First-principles data

| compound | space group | case | functional | remark | result | experiment |
|---|---|---|---|---|---|---|
| Al₄PAsSb₂ | R3m | - | GGA-PBE | - | elastic stiffness constant C13 30.42 GPa; elastic stiffness constant C33 121.4 GPa; elastic stiffness constant C44 29.74 GPa; Poisson's ratio νH in the Hill approximation 0.258; estimated Vickers hardness (empirical correlation) 5.138 GPa; aggregate compressional wave velocity VP 5.348 km s⁻¹ | - |
| TiReFeCo (110) | P4mm | 4.2 Å film | LDA | - | DOS near EF (about ±0.2 eV) 1.318 states/eV per atom; spin polarization near the Fermi level -16.21 %; largest atomic spin magnetic moment 1.521 μ_B | - |
| NiAs-type vanadium phosphide (101̄0) | P6₃/mmc | 10.7 Å film | GGA-PBEsol | - | surface formation energy 1.91 J m⁻² | - |
| TaWS₄ | Cm | - | vdW-DF-cx | - | DOS near EF (about ±0.4 eV) 0.324 states/eV per atom | - |
| GaAl₄P₅ (100) | I4̄m2 | 5.8 Å film | r²SCAN | doubtful: it includes the strain energy of another functional's geometry | surface formation energy 1.08 J m⁻² | - |
| calcium copper oxychloride (100) | I4/mmm | 9.6 Å film | GGA-PBEsol | - | DOS near EF (about ±0.2 eV) 0.194 states/eV per atom | - |
| ZrGeTe (100) | P4/nmm | 7.8 Å film | LAK | - | calculated E_gap 0.00 eV | bulk ZrGeTe (tetragonal ZrSiS-type (PbFCl-type), P4/nmm): band gap = 0 eV (metallic, no gap) |
| WMoN | Imma | - | GGA-PBE | - | DOS near EF (about ±0.2 eV) 0.500 states/eV per atom | - |